Calculated properties

Sn4MgTe5 (space group I4/m) by PBEsol+SOC (remark: doubtful: the gap is so narrow that the bands may be crossed or inverted) => calculated bandgap 0.1 eV
ordered CoSbSe0.25S0.75 (space group R3) by vdW-DF2 => calculated bandgap 0.6 eV
YbRbSe2 (space group P63/mmc) by DFT (PBEsol) => lowest q = 0 optical phonon frequency ν_opt (minus sign if imaginary) 31.58 1/cm, relative permittivity εr (electronic contribution, averaged over directions) 5.693, long-wavelength refractive index n∞ averaged over polarisation directions 2.386, birefringence Δn (ne − no) -0.282
La2Ni4ZnGa3 (space group P-4m2) by TPSS => DOS near EF (about ±0.2 eV) 0.792 states/eV per atom
Ni5Ag2Sb (space group I4/mmm) by DFT (r2SCAN) => elastic stiffness coefficient c33 193.7 GPa, elastic stiffness coefficient c44 87.82 GPa, Voigt-Reuss-Hill Poisson ratio ν_VRH 0.348, polycrystalline longitudinal sound velocity 4.888 km s⁻¹, transverse wave speed cT in a polycrystalline solid 2.358 km s⁻¹, Debye temperature ΘD from the average sound velocity 334.3 K
β-MoTe2, strained +3.38% in shear between [001] and [010] by r2SCAN+D3(BJ) => DOS near EF (about ±0.4 eV) 0.306 states/eV per atom, energy relative to the unstrained structure 2.276 meV/atom, stress in shear 0.826 GPa
Na2H11PO8 (space group Pmn21), +3% uniaxial strain along [100], other dimensions held by r2SCAN+D3(BJ) (remark: without LO-TO splitting) => highest Γ-point phonon frequency 3589 1/cm
C6H12O2 (space group P-1) by PET-OMAD-S+D3(BJ) (machine-learned potential) => volume 8 A^3/atom [experiment: volume = 8.85 Å³/atom (150 K, diffraction)]
Pt2Mg (space group Fd-3m) by MACE-MPA-0 (machine-learned potential) => lowest q = 0 optical phonon frequency ν_opt (minus sign if imaginary) -32.90 1/cm
Cu3Se2 (space group R32), with the lattice vectors of Pd3Se2 by DFT (r2SCAN) => bulk modulus B0 39 GPa
ordered AgSn0.5Si0.5Te2 (space group P1) by DFT (PBEsol) => formation enthalpy 0.0 eV atom⁻¹
LaAgCs2Cl6 (space group Fm-3m) by DFT (PBEsol) => lowest q = 0 optical phonon frequency ν_opt (minus sign if imaginary) -32.28 1/cm, relative permittivity εr (electronic contribution, averaged over directions) 3.260, long-wavelength refractive index n∞ averaged over polarisation directions 1.806, birefringence Δn (ne − no) 0.000
FeMn (space group P-6m2), P-6m2 atomic arrangement with 64% mixed pairs by HISS => DOS near EF (about ±0.2 eV) 0.353 states/eV per atom, near-EF spin polarization -40.33 %, largest local magnetic moment (spin contribution) 3.979 μB
SnHfO4 (space group Pm) by DFT (PBEsol) => ⟨dNN⟩ (Sn site, 7-fold coordination) 2.174 Å
CuKF6 (space group R-3) by B1WC => volume 14 A^3/atom
GeS (space group Imma) by r2SCAN+D3(BJ) => lattice parameter a 3.421 Å, b lattice parameter 4.128 Å, c 14.71 Å, theoretical density 3.349 g/cm^3, ⟨dNN⟩ 2.235 Å, min. Ge–1NN distance 2.235 Å [experiment: GeS (amorphous): density = 3.31 g/cm³]